Simulation summary

With PET-OMat-S (machine-learned potential), we obtain for TiNb6N7 (R-3m) a heat of formation of -1.0 eV/atom.

With PET-OMAD-S (machine-learned potential), we obtain for Mg3Na2P2S (P4/mmm) a Voigt–Reuss–Hill shear modulus of 29.57 GPa, a Hill-averaged Young's modulus of 74.69 GPa, a C11 of 93.13 GPa, a C12 of 35.09 GPa, a C13 of 23.25 GPa and a C33 of 124.2 GPa.

With DFT (LDA), we obtain for NiCdO4 (Imma) (pressure: 9 GPa) a mean atomic volume of 12 Å3/atom.

With PET-OMat-S (machine-learned potential), we obtain for NaAlSi (P4/nmm) (biaxial ε∥ = -1%, (110) plane) a mean atomic volume of 21 Å3/atom. In the lab, unstrained NaAlSi (P4/nmm) shows a volume of 21.03 Å³/atom (diffraction).